Compound & Symmetry & System & Method & Remark & Result & measured \\
\hline
RbBiOTe & R3m, #160 & - & r2SCAN & - & mean atomic volume 27 Å^3/atom & - \\
rubidium rhodium sulfide RbRhS$_{2}$ & R$\bar{3}$m, #166 & - & M11-L & - & electron effective mass 0.44 mₑ & - \\
rubidium barium thorium telluride Rb$_{2}$BaThTe$_{4}$ & P2/m, #10 & - & PBEsol & - & ΔH$_{f}$ -1.3 eV atom⁻¹ & - \\
La3Zn2 & I4/mmm & - & r2SCAN & - & theoretical energy band gap 0.0 eV & - \\
barium yttrium tantalum oxide Ba$_{2}$YTaO$_{6}$ & C2/m, #12 & - & HSE06 & - & theoretical energy band gap 5.1 eV & Ba2YTaO6 (Fm-3m): band gap = 4.6 eV (powder, diffuse reflectance) \\
TiCuZnAl & Pmmm & - & HSE06 & doubtful: it relaxed to a cell whose proportions differ from the given one's by over 8% & mean atomic volume 15 Å^3/atom & - \\
Cs$_{2}$TeO$_{4}$ & I$\bar{4}$2m, #121 & - & LDA & - & compression modulus 17 GPa & - \\
LiCa2NS & P4/mmm & - & LAK & - & ΔH$_{f}$ -1.4 eV atom⁻¹ & - \\
Cs3RbAu2P2 & Pm & - & PBEsol & - & mean atomic volume 33 Å^3/atom & - \\
MgAl₂SeSTe₂ & P1, triclinic & - & r2SCAN+SOC & - & mean atomic volume 28 Å^3/atom & - \\
titanium rhodium bismuth arsenide Ti$_{2}$Rh$_{2}$BiAs & P$\bar{4}$m2, #115 & - & HSE06 & doubtful & electron effective mass 3.81 mₑ & - \\
zinc silver boride Zn$_{2}$AgB & R3m, #160 & - & vdW-DF3-opt2 & - & DOS within ~0.2 eV of E$_{F}$ 0.235 states/eV per atom; mean magnitude of the group velocity on the Fermi surface 8.827 10⁵ m/s & - \\
silver gold aluminum oxide AgAuAl$_{2}$O$_{4}$ & P$\bar{6}$m2, #187 & +3% uniaxial strain along [0001] & r2SCAN+D3(BJ) & - & mean atomic volume 11 Å^3/atom & - \\
Ba2CaNbO6 & C2/m & -4.5% uniaxial strain along [100] & HSE06 & - & theoretical energy band gap 0.0 eV & - \\
intermetallic CaY$_{2}$Pt$_{3}$ & P4/mmm, #123 & - & PBEsol & - & mean atomic volume 21 Å^3/atom & - \\
intermetallic SrAu$_{5}$ & F$\bar{4}$3m, #216 & - & HSE06 & - & theoretical energy band gap 0.0 eV & - \\
intermetallic MgYIr$_{2}$Ga$_{2}$ & P$\bar{3}$m1, #164 & - & vdW-DF3-opt2 & - & DOS within ~0.2 eV of E$_{F}$ 0.364 states/eV per atom & - \\
TiSi3C4 & R3m & - & PBEsol+DMFT & - & maximum dynamically screened moment of a d shell in the paramagnetic state 0.000 μB; instantaneous d-shell moment (maximum over sites) 1.465 μB & - \\
intermetallic IrPd & P$\bar{6}$m2, #187 & - & HSE06 & - & compression modulus 285 GPa & - \\
InGa2P3 & Imm2 & - & PBEsol & - & crystal density 4.424 g/cm^3; mean nearest-neighbor separation 2.381 Å; a-axis lattice constant 3.939 Å; b 11.83 Å; c-axis length 5.593 Å; average P-site bond length (4 nearest neighbors) 2.419 Å & - \\
intermetallic Ru$_{3}$Al$_{5}$ & Amm2, #38 & - & MACE-MPA-0 (machine-learned potential) & - & lowest q = 0 optical phonon frequency ν$_{opt}$ (minus sign if imaginary) 65.69 1/cm & - \\
gallium aluminum phosphide GaAl$_{2}$P$_{3}$ & Cmc2$_{1}$, #36 & - & GFN1-xTB (tight binding) & - & mean atomic volume 22 Å^3/atom & - \\
ordered Sn$_{0.25}$Ge$_{0.25}$Si$_{0.5}$O$_{2}$ & P2/m, #10 & - & LDA & - & electron effective mass 0.32 mₑ & - \\
Ag2InAlS2Se2 & P1 & - & MACE-MPA-0 (machine-learned potential) & without LO-TO splitting & highest Γ-point phonon frequency 394 1/cm & - \\
MoSi2-type Ti2Pd & I4/mmm & - & r2SCAN & without LO-TO splitting & highest Γ-point phonon frequency 316 1/cm & - \\
L12 LaSn3 & Pm-3m & - & rSCAN & - & mean atomic volume 28 Å^3/atom & volume = 27.34 Å³/atom (diffraction) \\
MgPSe$_{2}$Br & C2/m, #12 & - & r2SCAN & doubtful & electron effective mass 0.36 mₑ & - \\
half-Heusler MgNiSb & F$\bar{4}$3m, #216 & - & r2SCAN & - & DOS within ~0.2 eV of E$_{F}$ 0.467 states/eV per atom; mean magnitude of the group velocity on the Fermi surface 6.881 10⁵ m/s; direction-averaged Drude plasma frequency 5.891 eV; direction-averaged ρλ 10.47 10⁻¹⁶ Ω m² & - \\
ScZrN2 & P4/mmm & -1.5% uniaxial strain along [110], other dimensions held & PET-OMAD-S (machine-learned potential) & without LO-TO splitting & highest Γ-point phonon frequency 570 1/cm & - \\
calcium tin fluoride Ca$_{3}$SnF$_{2}$ & Cmcm, #63 & +1.6% biaxial strain in the (001) plane, other dimensions held & r2SCAN & - & mean nearest-neighbor separation 2.478 Å; shortest F–neighbor distance in the first coordination shell 2.297 Å; first-shell F bond distance (max.) 2.315 Å & - \\
Cd2Zn3S3Se2 & Imm2 & +1% biaxial strain in the (010) plane & PBEsol & doubtful & static k value 10 & - \\
CuAl3As2Se2 & P-4m2 & - & SCAN0 & - & theoretical energy band gap 2.9 eV & - \\